Calculated properties

KScNb2O6 (Amm2) by DFT (r2SCAN) -> N(E) within ~0.2 eV of EF 0.324 states/eV per atom
ZrPdSe4 (P2/m) by rev-vdW-DF2 -> cell parameter a 5.880 Å, b-axis length 3.770 Å, unit-cell edge length c 6.117 Å, theoretical density 6.292 g cm⁻³, average nearest-neighbor distance ⟨dNN⟩ 2.599 Å, lattice parameter β (conventional cell) 92.19 degrees
VMoN2 (P-3m1) by DFT-PBE -> N(E) within ~0.2 eV of EF 0.488 states/eV per atom
Hf4ZrSnS12, sheet by DFT-PBEsol -> VBM depth below vacuum 6.41 eV
IrSi (P213) by DFT (r2SCAN) -> B0 269 GPa
In8P7As (Cm) by DFT-PBEsol -> theoretical density 4.853 g cm⁻³, average nearest-neighbor distance ⟨dNN⟩ 2.402 Å, cell parameter a 14.06 Å, b-axis length 4.154 Å, unit-cell edge length c 14.39 Å, lattice parameter β (conventional cell) 99.83 degrees
MgGaAlO4 (Imma) by DFT-PBEsol -> cell volume per atom 10.0 Å³/atom
CdCl2-type NiCl2, external pressure of 4.5 GPa by PBE+D3(BJ) -> magnetic moment 0.67 μB/atom
TaRe2S5Se, 2D sheet, uniaxial ΔL/L0 = +1.2% along the in-plane direction orthogonal to a shortest lattice vector by DFT (r2SCAN) (remark: doubtful) -> work function Φ 4.80 eV
HfZrTi2O8 (Pmm2) by GW (G₀W₀@PBEsol) -> calculated lowest direct bandgap 4.012 eV
BaPbZr2O6 (Pmm2), -0.8% strain applied along the [001] axis by DFT-PBEsol -> cell volume per atom 14.5 Å³/atom
gamma′-Fe4C, FM ordering by DFT-PBE -> magnetic moment 1.62 μB/atom
CuO, 2D sheet by DFT-PBEsol (remark: without LO-TO splitting) -> highest phonon wavenumber at q = 0 (without LO–TO splitting) 608 1/cm
ordered HgS0.5Se0.5 (Cm), biaxially strained by +2.4% in the (010) plane, cell otherwise fixed by DFT-PBEsol -> average nearest-neighbor distance ⟨dNN⟩ 2.617 Å, shortest bond length from S to its first coordination sphere 2.590 Å, distance from S to its farthest first-shell neighbor 2.630 Å
Janus SnSSe (P3m1) by PBE+D3 -> directionally averaged hole effective mass (harmonic mean) 0.661 m0
YScAlN3 (P3m1), -1.2% uniaxial strain along [1-100] by DFT (LDA) -> lowest zone-centre optic mode frequency (negative when imaginary) 148.6 1/cm
CuAgCr2Ti2S8 (Imm2), +2% strain applied along the [100] axis by DFT-PBEsol -> largest on-site spin moment 2.705 μ_B, E_strain 2.037 meV/atom, axial stress under uniaxial loading (tensile positive) 1.918 GPa
ScTaO4 (P-4m2), external pressure of 10 GPa by DFT-PBE -> calculated E_gap 2.55 eV
t-ZrO2 by GW (G₀W₀@PBE) -> calculated lowest direct bandgap 5.580 eV; vs experiment: ZrO2 (tetragonal, P42/nmc): smallest direct gap = 5.87 eV (film, nanostructure, 5 nm layers in Al2O3 nanolaminate, Al2O3 absorption subtracted, optical transmission and reflection)
SrTaNO2 (I4/mcm), on the lattice of SrBiNO2 by DFT-PBEsol -> average nearest-neighbor distance ⟨dNN⟩ 2.249 Å, mean distance d_avg of the 6 nearest atoms from the Ta site 2.105 Å
antiperovskite Sr3NBi by DFT (LDA) -> calculated lowest direct bandgap 0.254 eV; vs experiment: band gap = 0.89 eV (powder, diffuse reflectance)
Fe3TlSe3 (P63/m), in the unit cell of Fe3TlTe3 by PW91 -> N(E) within ~0.4 eV of EF 0.596 states/eV per atom, spin polarization P close to the Fermi level 36.43 %, largest on-site spin moment 2.037 μ_B
Na (Im-3m) by DFT-PBE -> N(E) within ~0.2 eV of EF 0.457 states/eV per atom, Fermi velocity averaged over the Fermi surface 10.87 10⁵ m/s, Drude plasma energy ħω_p averaged over directions 5.952 eV, product of resistivity and electron mean free path, averaged over directions 14.29 10⁻¹⁶ Ω m²; vs experiment: plasma energy = 5.71 eV (bcc, optical)
In3AlGa2P6 (P31m) by DFT (r2SCAN) -> calculated lowest direct bandgap 1.422 eV